| Formula | Space group | System | Functional | Remark | Result | observed |
|---|---|---|---|---|---|---|
| AuAl | R-3m | - | revPBE+D3(BJ) | - | density of states within about 0.2 eV of the Fermi level 0.342 states/eV per atom; mean Fermi velocity 9.667 10⁵ m/s; energy relative to the P21/m structure 104.2 meV/atom | - |
| Zr2HfPb3S9 | Cmmm, orthorhombic | - | r²SCAN | doubtful | hole mass (harmonic mean over directions) 0.801 m_e | - |
| Ag3InO2 | R-3m, rhombohedral | - | PBE | - | density of states at the Fermi level 0.081 states/eV per atom; shear modulus (Hill average) 4.85 GPa; Young's modulus (Hill average) 14.02 GPa; elastic constant C11 45.59 GPa; elastic constant C12 34.36 GPa; elastic constant C13 45.41 GPa | - |
| Mn2ZnTe4 | Fd-3m, cubic | - | PBE | - | lattice constant a 11.52 Å; density 5.957 g/cm³; mean distance to the nearest neighbour 2.703 Å | a = 11 Å (spinel, sample contains ZnTe and unknown impurity, X-ray diffraction) |
| Al4NSb3 | Cmmm, orthorhombic | - | LDA | doubtful: it relaxed to a cell whose proportions differ from the given one's by over 8% | density of states within about 0.2 eV of the Fermi level 0.412 states/eV per atom | - |
| ZrHf3O8 | P-1, triclinic | - | PBE | - | electron effective mass 0.92 electron masses | - |
| In4ISe2S | Cm, monoclinic | at 4 GPa | rev-vdW-DF2 | - | longest distance from Se to its first shell of neighbours 2.702 Å; change in volume -13.26 % | - |
| GaAlNP | Pmm2 | - | PET-OMat-S (machine-learned potential) | without LO-TO splitting | highest zone-center phonon 547 cm⁻¹ | - |
| HgMnTe2 | P-4m2 | +1.5% biaxial strain in the (001) plane | PBE | - | largest spin moment on one atom 4.108 μB; energy relative to the unstrained cell 1.581 meV/atom; mean in-plane stress, positive in tension 0.518 GPa | - |
| Al2ScYN4 | Pmm2, orthorhombic | -3% uniaxial strain along [100] | LDA | - | volume 10.2 Å³ per atom | - |
| WNb2Ta2Ge5 | R-3m, rhombohedral | - | PBEsol | - | volume 17.3 Å³ per atom | - |
| Fe3Ni6GeSi2 | P-3m1 | - | PBEsol | - | magnetic moment 0.78 μB per atom | - |
| Zr2TiSiO8 | Cmmm | - | MACE-MPA-0 (machine-learned potential) | - | shear modulus (Hill average) 97.99 GPa; Young's modulus (Hill average) 254.0 GPa | - |
| AlCd4Sr5 | P4/mmm, tetragonal | - | PBEsol | - | bulk modulus 35 GPa | - |
| V2BaLiO6 | P4/mmm, tetragonal | - | PBE+U | - | lattice constant a 5.463 Å; lattice constant c 3.889 Å | - |
| GaInMg2O5 | P63/mmc, hexagonal | - | PBE | - | volume 12.1 Å³ per atom | - |
| Ni | Fm-3m, cubic | - | PBEsol+SOC | - | density of states within about 0.2 eV of the Fermi level 1.709 states/eV per atom; mean Fermi velocity 2.777 10⁵ m/s; largest spin moment on one atom 0.696 μB | ordered moment = 0.6 μB (fcc, for Ni, 0 K, neutron diffraction) |
| Pb2InPO6 | Pmm2 | - | r2SCAN+rVV10 | doubtful: it includes the strain energy of another functional's geometry | formation energy -1.79 eV per atom | - |
| PbSnZr2O6 | P4/mmm | - | LAK | doubtful: it includes the strain energy of another functional's geometry | formation energy -2.69 eV per atom | - |
| GaInAsSb | R3m | - | PET-MAD-S 1.6 (machine-learned potential) | - | formation energy -0.32 eV per atom | - |
| SnZn4GeSi2N8 | P1, triclinic | -2% uniaxial strain along [100] | PBE | - | volume 11.5 Å³ per atom | - |
| Zr3HfS8 | P-42m, tetragonal | - | SevenNet-0 (machine-learned potential) | - | volume 20.6 Å³ per atom | - |
| Ge2SbAlS5 | P3m1, trigonal | - | rev-vdW-DF2 | - | formation energy -0.54 eV per atom | - |
| Ni3PtGe4 | Cmmm, orthorhombic | - | PBEsol | - | computed band gap 0.00 eV | - |
| GaV3Ta3Ge | R3, rhombohedral | - | PET-MAD-S 1.6 (machine-learned potential) | - | volume 15.3 Å³ per atom | - |
| TiHf2GeO8 | Cm, monoclinic | +1% biaxial strain in the (001) plane | PBEsol | - | volume 13.2 Å³ per atom | - |
| PbCa2O4 | Pbam, orthorhombic | - | r²SCAN | - | computed band gap 1.90 eV | band gap = 2.94 eV (orthorhombic, powder) |
| TiHfO4 | I-4m2, tetragonal | -2.4% biaxial strain in the (001) plane, other dimensions held | MACE-MPA-0 (machine-learned potential) | - | energy relative to the unstrained cell 21.05 meV/atom; mean in-plane stress, positive in tension -11.47 GPa | - |
| CsAgFCl | P4/mmm | - | PBEsol | - | formation energy -1.28 eV per atom | - |
| HfSi5Ge6 | P-4m2, tetragonal | - | PET-OMAD-S (machine-learned potential) | - | volume 22.2 Å³ per atom | - |
| MnNiCoPd | P4mm | - | PBEsol | - | Drude plasma energy (along c) 4.896 eV; resistivity times mean free path, ρλ (mean over directions) 8.931 10⁻¹⁶ Ω m²; resistivity times mean free path, ρλ (in the basal plane) 7.583 10⁻¹⁶ Ω m²; resistivity times mean free path, ρλ (along c) 13.85 10⁻¹⁶ Ω m² | - |
| VWO4 | Cmmm | on the lattice of NbWO4 | PBEsol | - | magnetic moment 0.28 μB per atom | - |